Task: estimate the GAM result for Y4PdNi [C2/c, #15].
Answer: DOS within ~0.4 eV of E_F 1.309 states/eV per atom

Q: What does DD-PBE0 give for Bi2OS2 [Ibam, #72]?
A: The computed widest band gap in the vicinity of the Fermi level is 2.059 eV and the computed E_LUMO − E_HOMO is 2.059 eV.
In experiments on Bi2OS2 (tetragonal layered, CeOBiS2 type, P4/nmm), the band gap is 0.99 eV (powder, diffuse reflectance).

Task: estimate the HSE12s result for Sc3CuAl2 [P4/mmm, #123].
Answer: atomic volume 19 Å³ per atom

Q: What does rVV10 give for a neutral Ga vacancy (site 3 of 3) in In3Ga3SeTe5 [Cm] (36-atom cell, from the pure elements)?
A: The E_f is 1.8 eV.

Task: estimate the OFR2 result for Rb2LiAs [Cmcm, #63] (remark: doubtful).
Answer: harmonic mean of the directional hole effective masses 2.950 m_e

Q: What does HSE06 hybrid DFT give for rubidium at the barium position (RbBa) (14-fold site) in Ba5SnGe2 [Fmmm, #69] (sublattice concentration 1/20)?
A: The substitutional energy is 0.9 eV.

Task: estimate the r2SCAN+D3(BJ)-ATM result for a neutral Sn vacancy (site 2 of 3) in AgIn6Au5Sn3 [P1] (30-atom cell).
Answer: DOS within ~0.4 eV of E_F 0.350 states/eV per atom

Task: estimate the DFT-LDA result for YNbSi [P4/nmm, #129].
Answer: computed VBM–CBM gap 0.0 eV

Task: estimate the PET-OMat-S (machine-learned potential) result for Nb4VRu3 [Cmmm].
Answer: atomic volume 16 Å³ per atom

Task: estimate the DFT (PBEsol) result for a (100) slab of NiCu3 [I4/mmm, #139] (8.9 Å thick).
Answer: DOS within ~0.2 eV of E_F 0.518 states/eV per atom

Task: estimate the BLYP result for SrPtPd2As [C2/m, #12].
Answer: DOS within ~0.4 eV of E_F 0.467 states/eV per atom

Q: What does vdW-DF2 give for a neutral indium vacancy (VIn) in InAl5P2As4 [P3m1, #156] (48-atom simulation cell, with respect to the elemental phases) (remark: doubtful: it includes the strain energy of another functional's geometry)?
A: The E_f is 0.7 eV.